DFT results

Formula, Symmetry, Functional, net spin moment [μ_B/atom], experiment
FrLuCuS3, Cmcm, r2SCAN+rVV10, 0.00, -
CdUF6, Fm-3m, r2SCAN+U, 0.25, -
CsUTeO6, Imma, r2SCAN, 0.00, -
LuScIn, P6_3/mmc, r2SCAN, 0.26, -
YCo2GeP, I4mm, r2SCAN, 0.28, -
Sr4Fe3MoO12, Im-3m, r2SCAN+U, 0.00, -
TiV2Au, Ama2, r2SCAN, 0.00, -
Cs4(O2)6Br, Im-3, r2SCAN, 0.18, -
YCoRuGa2, I-4m2, r2SCAN, 0.01, -
Ag2MnPuO6, R-3, r2SCAN, 0.50, -
CePt2AlSi, P4/nmm, r2SCAN, 0.00, -
Rb2KUSe4, P2/m, r2SCAN+rVV10, 0.00, -
Sc2MoAg, P4/mmm, r2SCAN, 0.00, -
Sc3Fe4Ge4, Immm, r2SCAN, 0.00, -
Tl2Cu(SO4)2·6H2O, P21/c, r2SCAN, 0.03, -
Tl2OsBr2Cl4, C2/m, r2SCAN+rVV10, 0.00, -
quaternary Heusler MnCoRhSn, -, r2SCAN, 1.29, "saturation moment per atom 1.208 μB (5 K, SQUID magnetometry)"
Y3C, Immm, r2SCAN+rVV10, 0.00, -
V5Cr4Ga, P4/mmm, r2SCAN, 0.00, -
Zr3Ni8In, R3m, r2SCAN, 0.05, -
BaMg3Au, Pm-3m, r2SCAN, 0.18, -
CoNiPt, Imm2, r2SCAN, 1.03, -
GdIn3, Pm-3m, r2SCAN, 0.00, -
Ba6Ge2ON, P2_1/c, r2SCAN+rVV10, 0.00, -
Na2Cd2IrO6, C2/m, r2SCAN, 0.00, -
Ba5(O2)(PO4)3, P6_3/m, r2SCAN, 0.00, -
pyrochlore Pu2Zr2O7, -, r2SCAN, 0.91, -
CaFeRhP2, I-4m2, r2SCAN, 0.00, -
In2Ti3S6, P-1, r2SCAN, 0.00, -
K3Eu(BO3)2, Pnnm, r2SCAN, 0.50, -
PbSc2NpO8, Cmmm, r2SCAN, 0.00, -
MnIn2O4, Fd-3m, r2SCAN+U, 0.00, -